Simulation summary

LaScBiAlO6 (R3, rhombohedral), under uniaxial strain of -3.6% in the [1-100] direction by PET-OMAD-S (machine-learned potential) -> mean atomic volume 12.9 Å³/atom
rutile-type zirconia by rigid-ion Morse (force field) -> mean atomic volume 12.8 Å³/atom [observed: ZrO2 (P21/c): volume = 11.88 Å³/atom (diffraction)]
Ga2AlSb3 (P3m1), -1.6% biaxial strain in the (0001) plane by PBE -> mean atomic volume 29.3 Å³/atom
LiCr3O8 (Pnnm, orthorhombic), under uniaxial strain of -1% in the [001] direction by r2SCAN (remark: not the ground state) -> a-axis lattice constant 6.251 Å, b 8.231 Å, lattice constant c 5.393 Å, ρ_calc 3.482 g cm⁻³, average nearest-neighbour interatomic distance 1.690 Å, shortest Cr–neighbor distance in the first coordination shell 1.572 Å
rock-salt rubidium hydride by rev-vdW-DF2 -> calculated band gap 2.85 eV [observed: band gap = 4.91 eV (powder, optical transmission)]
HfTiVN3 (P3m1, trigonal), ε_biax = +1.6% in the (10-10) plane, all other strains zero by r2SCAN -> average nearest-neighbour interatomic distance 2.145 Å, shortest V–neighbor distance in the first coordination shell 2.111 Å, longest V bond length in the first coordination shell 2.179 Å
corundum-type indium oxide (R-3c, rhombohedral), (0001) biaxial strain, ε = -0.8% by PET-MAD-S 1.6 (machine-learned potential) -> energy relative to the unstrained structure 1.710 meV atom⁻¹, ⟨σ∥⟩ (tension positive) -2.710 GPa
Sn2Ge3Te5 (C2/m, monoclinic) by LDA (remark: doubtful: it includes the strain energy of another functional's geometry) -> formation enthalpy -0.14 eV per atom
ZrNb3C2N2 (P-3m1, trigonal), ordering with P-3m1 symmetry, 25% of pairs unlike by SevenNet-l3i5 (machine-learned potential) -> Voigt–Reuss–Hill shear modulus 142.9 GPa, VRH Young's modulus 367.6 GPa, highest Γ-point phonon frequency of the simulation cell 816.5 cm-1, energy relative to the P3m1 ordering 0.681 meV atom⁻¹, ν_VRH 0.286, polycrystalline longitudinal elastic wave velocity vl 7.927 km s⁻¹
TiSn2S3Se3 (P3m1, trigonal) by HSEsol (remark: doubtful: the step to a band edge, which was taken from another method's bands, may not hold here) -> calculated band gap 0.86 eV
YAl2N3 (P-3m1) by r2SCAN+rVV10 -> frequency of the lowest Γ-point optical mode (negative values denote imaginary frequencies) 143.6 cm-1
B1 indium nitride, (001) biaxial strain, ε = +0.8% by PBEsol -> mean atomic volume 12.6 Å³/atom [observed: unstrained InN (P63mc): volume = 15.39 Å³/atom (diffraction)]